Calculated properties

tetragonal ZnBr2 (I41/acd, tetragonal), O substituting for Br (OBr), Wyckoff position 16d at (0, 0.25, 0.0) by r2SCAN+rVV10 with HSE06 band edges => unpaired electrons (charge +1) 0.00
tetragonal Co5Pt4 (I4/mmm, tetragonal) by r2SCAN => least unscreened plasma energy over polarisations 5.55 eV, lowest plasmon 23.46 eV
monoclinic Ca8AuZn2 (C2/m, monoclinic) by r2SCAN => net moment 0.00 μB per atom
rhombohedral Bi8Te9 (R-3m, rhombohedral) by r2SCAN+SOC (remark: The undoped crystal's own electrons and holes change the coefficient by 10 μV/K or more up to 10²⁰ per cm³ at 300 K, up to 10²⁰ at 600 K and up to 10²⁰ at 900 K, and the second set's often at heavier doping and lower temperature too. Those values, of which some even have their sign reversed, hang on the overlap, and on giving electrons and holes the same relaxation time. r2SCAN can close a real gap. HSE06 gives these bands no gap) => undoped Seebeck coefficient (c, 300 K) -20 μV/K, undoped Seebeck coefficient (c, 600 K) -71 μV/K
TaSi2(0001) covered by NbAs(001) by r2SCAN+rVV10 (remark: the work of separation and contact potential missed their lab checks) => work of separation 2.82 J/m², contact potential 0.19 eV
monoclinic AuGeBi (C2, monoclinic), recoil-free γ-ray resonance absorption by gold-197 by r2SCAN+rVV10 => quadrupole splitting (Au) 3.10 mm/s, field gradient Vzz (Au) 29.1 ×10²¹ V/m², field gradient's asymmetry (Au) 0.17
cubic HfNi5 (F-43m, cubic), neutral Hf vacancy (VHf), Hf-rich by r2SCAN (remark: ends as Ni on Hf's site beside a vacancy of Ni) => defect formation energy 5.23 eV
rhombohedral As2Te2S (R-3m, rhombohedral) by r2SCAN+SOC (remark: The undoped crystal's own electrons and holes change the coefficient by 10 μV/K or more up to 10¹⁸ per cm³ at 600 K and up to 10¹⁹ at 900 K, and the second set's often at heavier doping and lower temperature too. Those values hang on the gap, and on giving electrons and holes the same relaxation time. r2SCAN usually makes a gap too narrow. HSE06 gives these bands a gap of 0.81 eV) => undoped Seebeck coefficient (300 K) -367 μV/K
film of LaPd3 on AlGaSb2(001) by r2SCAN with HSE06 band edges (remark: this method failed its lab check) => electron barrier 0.37 eV, hole barrier 0.48 eV
tetragonal MnPt9In2 (P4/mmm, tetragonal) by r2SCAN+SOC => magnetic anisotropy constant -0.92 MJ/m³, magnetic anisotropy energy -1.1 meV per magnetic atom
Bi3In5S12 (C2/m) by r2SCAN => hole polaron mass 2.4 m_e
tetragonal MgIn2SnAs4 (I-42m, tetragonal), As vacancy (VAs) by HSE06 (remark: further charges may be stable) => transition level above valence band (+1/-1) 0.85 eV, transition level below conduction band (+1/-1) 0.06 eV
FeSi-type OsSi (P213, cubic) by r2SCAN => rms displacement along one axis at 298 K (Os) 0.054 Å, rms displacement along one axis at 298 K (Si) 0.065 Å
monoclinic Y2PtZn (P21/m, monoclinic) by r2SCAN => field gradient Vzz (Pt) 23.4 ×10²¹ V/m², field gradient's asymmetry (Pt) 0.31
KCu3S2 (C2/m), on the r2SCAN structure by G0W0@r2SCAN => calculated band gap 1.54 eV [measured: band gap 1.46 eV (powder, UV-vis absorption)]
monoclinic NiPd6Au2 (C2/m, monoclinic) by r2SCAN => field gradient Vzz (Ni) 1.79 ×10²¹ V/m², quadrupole coupling size (Ni) 7.02 MHz, highest NQR line (Ni) 3.55 MHz, field gradient Vzz (Au) 1.51 ×10²¹ V/m², field gradient's asymmetry (Au) 0.57
monoclinic Ti2Nb6Pt (C2/m, monoclinic) by r2SCAN => field gradient Vzz (Pt) -5.40 ×10²¹ V/m², field gradient's asymmetry (Pt) 0.77
CrMn2Ni (P4/mmm) by r2SCAN+SOC => magnetic anisotropy constant -0.42 MJ/m³, magnetic anisotropy energy -0.034 meV per magnetic atom
amorphous Al3O3N, interstitial Cu, mean over sites by HSE06 (remark: this method missed its lab check in oxides; a learned potential made the glass; only 1 of 6 sites gave a value) => vertical level above valence band (charge +2 to +3) -1.16 eV, vertical level below conduction band (charge +2 to +3) 5.93 eV, vertical level above valence band (charge +1 to 0) 4.25 eV, vertical level below conduction band (charge +1 to 0) -0.28 eV
Ir2ZrIn (Pmmm) by r2SCAN => field gradient Vzz (Ir) 9.91 ×10²¹ V/m², field gradient's asymmetry (Ir) 0.80, quadrupole coupling size (Ir) 195 MHz, highest NQR line (Ir) 108 MHz
rhombohedral Sr2Pd15Au2 (R-3m, rhombohedral) by r2SCAN => field gradient Vzz (Au) 8.54 ×10²¹ V/m², field gradient's asymmetry (Au) 0.00
monoclinic Co2Ni8Pd (C2/m, monoclinic) by r2SCAN+SOC => magnetic anisotropy constant 0.30 MJ/m³, magnetic anisotropy energy 0.023 meV per magnetic atom, magnetic anisotropy field 0.78 T, magnetic hardness parameter 0.64, bound on the energy product 183 kJ/m³
monoclinic Sr8Fe2Ru2O13 (C2/m, monoclinic) by r2SCAN+SOC => magnetic anisotropy constant 0.62 MJ/m³, magnetic anisotropy energy 0.36 meV per magnetic atom
monoclinic In3SbS6 (P21/m, monoclinic) by r2SCAN+SOC => undoped Seebeck coefficient (second, 900 K) -347 μV/K